Calculated properties

Compound  Symmetry  Case  Functional  Remark  Result  measured
In2BPAs2  Imm2  -  SevenNet-0 (machine-learned potential)  doubtful: it relaxed to a cell whose proportions differ from the given one's by over 8%; without LO-TO splitting  maximum zone-center phonon frequency (no LO-TO splitting) 628 cm⁻¹  -
hexagonal ScPt2Sn  P6_3/mmc  zinc incorporated on the tin sublattice, site fraction 1/8  HISS  -  density of states within about 0.4 eV of the Fermi energy 0.343 states/eV per atom  -
monoclinic RuSeTe  P2_1/c  -  DFT-r2SCAN  -  electron band mass 0.80 m0  -
monoclinic InGaSSe  C2/m  neutral interstitial oxygen atom, 24-atom supercell  DFT (LDA)  -  calculated widest band gap in the vicinity of the Fermi level 1.051 eV; calculated HOMO-LUMO energy gap ΔEHL 1.051 eV  -
hexagonal BaAuCu  P-6m2  lithium incorporated on the gold sublattice, site fraction 1/8  PET-OMat-S (machine-learned potential)  -  substitutional energy 1.27 eV  -
(100)-oriented orthorhombic V2HfMoO8 surface  Cmm2  film thickness 9.8 Å  DFT-r2SCAN  doubtful: it includes the strain energy of another functional's geometry  surface formation energy 0.94 J/m2  -
triclinic CaMg3Nb2N6  P1  -  DFT-r2SCAN  -  isotropic aggregate VS 3.969 km/s; ΘD (elastic) 560.8 K  -
CsCl-type PdIn  -  -  BEEF-vdW  -  density of states within about 0.4 eV of the Fermi energy 0.365 states/eV per atom  -
MgFe2  Fd-3m  neutral Mg vacancy, 24-atom cell  DFT-r2SCAN  -  density of states within about 0.4 eV of the Fermi energy 0.755 states/eV per atom; spin polarisation in the vicinity of the Fermi level -55.60 %; total spin moment per cell 41.57 Bohr magnetons; largest atomic spin magnetic moment 2.803 Bohr magnetons  -
monoclinic Sc2Al3Si2  C2/m  -  r²SCAN+SOC  -  density of states within about 0.4 eV of the Fermi energy 0.292 states/eV per atom  -
Rh3Co7  Amm2  (110) surface, 5.8 Å film  HISS  -  density of states within about 0.2 eV of the Fermi energy 0.203 states/eV per atom; spin polarisation in the vicinity of the Fermi level -12.57 %; largest atomic spin magnetic moment 2.406 Bohr magnetons  -
tetragonal TiWCu  P4/nmm  -  rMS-RPBEl  doubtful: it includes the strain energy of another functional's geometry  ΔHf -0.14 eV per atom  -
(100)-oriented monoclinic Mg2GaAl2 surface  P2/m  film thickness 13.0 Å  vdW-DF  doubtful: it includes the strain energy of another functional's geometry  surface formation energy 0.74 J/m2  -
Mg3RhIn3  P63/mmc  Zn substituting for In, 1 in 12  optPBE-vdW  -  substitutional energy 0.17 eV  -
Np2NSb  R-3m  (11-20) surface, 5.0 Å film  DFT-PBEsol  -  density of states within about 0.2 eV of the Fermi energy 3.272 states/eV per atom; spin polarisation in the vicinity of the Fermi level 77.95 %  -
Nb2W6Mo3  C2/m  (100) surface, 14.2 Å film  r²SCAN+SOC  -  calculated energy band gap 0.00 eV  -
trigonal In2GaAlP4  P3m1  neutral aluminum on the indium site (site 1 of 2), 32-atom supercell  HSE06@PBE  -  calculated widest band gap in the vicinity of the Fermi level 1.657 eV; calculated HOMO-LUMO energy gap ΔEHL 1.657 eV  undoped Al0.25Ga0.25In0.5P (alloy, F-43m): band gap = 2.25 eV (disordered alloy, at direct-indirect crossover composition)
trigonal Rb2MgCrH6  P-3m1  -  LAK  -  largest atomic spin magnetic moment 2.021 Bohr magnetons  -
trigonal Mg3Ir2ZnSi2  P3m1  manganese incorporated on the magnesium sublattice (next to 4 Ir, 4 Mg and 3 Si), site fraction 1/12  DFT-r2SCAN  -  density of states within about 0.4 eV of the Fermi energy 0.247 states/eV per atom; spin polarisation in the vicinity of the Fermi level 9.50 %; total spin moment per cell 4.389 Bohr magnetons; largest atomic spin magnetic moment 4.207 Bohr magnetons  -
CaYS2  -  (110)-oriented slab, approx. thickness: 11 Å, orientation: {100} (parent cubic basis), substitution: Cd for outermost Ca  DFT-r2SCAN  doubtful  E_vac − EF 2.79 eV  -
monoclinic Tl2ZrS3  P2_1/m  -  DFT-HSE06  -  calculated widest band gap in the vicinity of the Fermi level 1.438 eV; calculated HOMO-LUMO energy gap ΔEHL 1.438 eV  -
NiSO4  Cmcm  neutral S interstitial, 48-atom cell, from the pure elements  DFT-HSE06  not the ground state  formation energy E_f 4.18 eV  -
(11-20)-oriented hexagonal GdGa2 surface  P6/mmm  film thickness 8.4 Å  MACE-MPA-0 (machine-learned potential)  -  surface formation energy 1.14 J/m2  -
triclinic BeCd3HgS5  P1  -  DFT-r2SCAN  -  V/N 22.8 Å³/atom  -
Mg2HgZnS4  I-42m  (100) surface, 5.7 Å film  DFT-PBEsol  -  IP 5.98 eV  -
Nb3Au  Pm-3n  Sb substituting for Nb, 8.33% Sb  DFT-HSE06  -  density of states within about 0.4 eV of the Fermi energy 0.749 states/eV per atom  -
tetragonal HoMn2Si2  I4/mmm  -  DFT-r2SCAN  -  ΔHf -0.66 eV per atom  -
BaAu2P4  Fddd  -  DFT-r2SCAN  -  unit-cell edge length a 6.458 Å; length of lattice vector b 9.066 Å; lattice parameter c 22.29 Å  a = 6.517, b = 8.867, c = 21.844 Å (293 K, diffraction, on the paper's own axes)
orthorhombic SnSi4C  Imm2  neutral vacant silicon site (site 2 of 4), 30-atom supercell, referenced to the pure elements  DFT-PBEsol  -  formation energy E_f -0.42 eV  -
Sr3VSi2O8  P-3m1  Sn substituting for Si, 1 in 6  DFT-PBEsol  -  total spin moment per cell 9 Bohr magnetons; largest atomic spin magnetic moment 2.140 Bohr magnetons  -
hexagonal ZnTe  P6_422  magnesium incorporated on the zinc sublattice, site fraction 1/12  DFT-r2SCAN  -  substitutional energy -1.01 eV  -
cubic Ca6GeO8  Fm-3m  neutral germanium on the calcium site, 30-atom supercell, referenced to the pure elements  rMS-RPBEl  doubtful: it includes the strain energy of another functional's geometry  formation energy E_f 4.36 eV  -